| Crystal | Space group | Case | measured | Method | Remark | Result |
|---|---|---|---|---|---|---|
| rhombohedral Mg₅S₂Se₂Te | No. 160 | - | - | PBEsol | - | θD from elastic constants 250.6 K |
| monoclinic Mg₃ZnO₄ | No. 12 | at a pressure of 1.5 GPa | - | HSE06+BSE | - | refractive index at 589 nm including excitonic effects 1.921 |
| MoVTe4 | P-6m2 | -1.5% uniaxial strain along [1-100] | - | rVV10 | - | magnetic moment 0.16 μB per atom |
| tetragonal La₄SnS₃ | No. 139 | - | - | r²SCAN+D3(BJ) | - | average volume per atom 27.9 Å³ per atom |
| CaCrMnP2 | I-4m2 | - | - | TM | - | E_form -0.75 eV/atom |
| tetragonal RhCuGa₂ | No. 119 | - | - | PET-OMat-S (machine-learned potential) | - | lowest Γ-point phonon frequency excluding acoustic modes (imaginary reported as negative) 76.47 cm^-1 |
| tetragonal Ca₂InGaN₂ | No. 99 | at a pressure of 3 GPa | - | PET-OMat-S (machine-learned potential) | - | average volume per atom 16.8 Å³ per atom |
| rhombohedral In₂Ga₃P₄Sb | No. 160 | (0001) in-plane biaxial strain of -0.8% | - | r²SCAN+D3(BJ)-ATM | - | elastic strain energy 1.503 meV/atom; average in-plane normal stress (+ tensile, − compressive) -1.280 GPa |
| tetragonal Ag₂ZnIn | No. 119 | - | - | SOGGA11 | - | near-Fermi-level density of states (DOS, window half-width ≈ 0.2 eV) 0.338 states/eV per atom; average band velocity magnitude at EF 9.241 10⁵ m/s |
| tetragonal Sc₂GaAl₂N₅ | No. 119 | - | - | PET-OMAD-S+D3(BJ) (machine-learned potential) | - | E_form -1.40 eV/atom |
| FrK2F3 | P-3m1 | - | - | PBEsol | - | CBM effective mass 0.40 mₑ |
| rhombohedral TaV₂MoO₆ | No. 146 | at a pressure of 5 GPa | - | optB88-vdW+U | doubtful | magnetic moment 0.30 μB per atom |
| cubic FeGaSi | No. 216 | - | - | HSEsol | doubtful: a missing or small moment may come from starting with too little spin, or none | average volume per atom 13.3 Å³ per atom |
| rhombohedral LiFeHf₂O₆ | No. 146 | - | - | Hartree-Fock | - | calculated energy band gap 14.79 eV |
| scheelite-type strontium molybdate | No. 88 | (001) in-plane biaxial strain of -0.75% | unstrained SrMoO4 (I41/a): static permittivity 9.49 (ceramic, microwave frequency) | r2SCAN | - | static dielectric constant ε0 9.2 |
| tetragonal SrMgAu₂ | No. 123 | - | - | MS-B86bl | - | E_form -0.63 eV/atom |
| rhombohedral Pb₅S₄Se | No. 160 | - | - | revPBE0 | - | calculated energy band gap 2.90 eV |
| monoclinic SnSi₂Ge₃N₈ | No. 6 | - | - | r2SCAN | - | static dielectric constant ε0 9.9 |
| tetragonal NbPt₂Al | No. 123 | - | - | AM05 | without LO-TO splitting | ω_max(Γ) 333 cm^-1 |
| tetragonal RhTaO₄ | No. 109 | - | - | HSE06 | doubtful: it includes the strain energy of another functional's geometry | E_form -2.11 eV/atom |
| rhombohedral Zn₃Al₂S₅Se | No. 146 | (0001) in-plane biaxial strain of -1% | - | r2SCAN | - | static dielectric constant ε0 8.0 |
| tetragonal Si₇C | No. 115 | at a pressure of 15 GPa | - | Tersoff (force field) | doubtful: it relaxed to a cell whose proportions differ from the given one's by over 8% | average volume per atom 15.4 Å³ per atom |
| tetragonal Pt₅SnP | No. 123 | - | - | WC | - | near-Fermi-level density of states (DOS, window half-width ≈ 0.2 eV) 0.364 states/eV per atom |
| NiAs-type MgSe | P63/mmc | - | - | PET-OMAD-S (machine-learned potential) | - | average volume per atom 20.3 Å³ per atom |
| tetragonal SrSnN₂ | No. 122 | - | - | HSE06 | without LO-TO splitting | ω_max(Γ) 698 cm^-1 |
| tetragonal LSO (Lu₂SiO₅) | No. 141 | at the lattice parameters of Sc₂SiO₅ | unstrained Lu2SiO5 (C2/c): optical gap 6.6 eV (8 K) | mBEEF | - | calculated direct band gap 3.712 eV |
| Ga8PAs6Sb | R3m | - | - | PET-OMat-S (machine-learned potential) | without LO-TO splitting | ω_max(Γ) 340 cm^-1 |
| CoPt3O6 | Cmmm | at 2 GPa | - | r2SCAN | not the ground state | lowest Γ-point phonon frequency excluding acoustic modes (imaginary reported as negative) 110.2 cm^-1 |
| tetragonal CaScRh₂ | No. 123 | - | - | r²SCAN+SOC | doubtful | near-Fermi-level density of states (DOS, window half-width ≈ 0.2 eV) 0.391 states/eV per atom; average band velocity magnitude at EF 6.539 10⁵ m/s |
| rhombohedral InGa₆P₇ | No. 160 | at a pressure of 2 GPa | - | r2SCAN | - | ΔV/V0 -2.246 % |
| orthorhombic cyanogen (C₂N₂) | No. 61 | at a pressure of 4 GPa | - | rVV10 | - | lowest Γ-point phonon frequency excluding acoustic modes (imaginary reported as negative) 68.20 cm^-1 |
| orthorhombic RuWN | No. 74 | - | - | r2SCAN | - | near-Fermi-level density of states (DOS, window half-width ≈ 0.2 eV) 0.557 states/eV per atom; intraband plasma frequency ωp (isotropic average) 3.872 eV; direction-averaged resistivity scaling figure of merit (ρ0λ) 12.15 10⁻¹⁶ Ω m² |